DFT results

SevenNet-0+D3(BJ) (machine-learned potential) run on SnGe2O6 [C222] finished: average volume per atom = 18.4 Å^3/atom
GFN1-xTB (tight binding) run on Al3P2As [Imm2, #44], uniaxially strained by -0.75% along [001] finished: average volume per atom = 21.4 Å^3/atom
PBE run on zinc-blende GaP [F-43m] finished: average volume per atom = 21.3 Å^3/atom [expt.: volume = 20.24 Å³/atom (diffraction)]
MACE-MPA-0 (machine-learned potential) run on NbTiN2 [P4/mmm, #123], uniaxially strained by -1.6% along [001] finished: average volume per atom = 10.2 Å^3/atom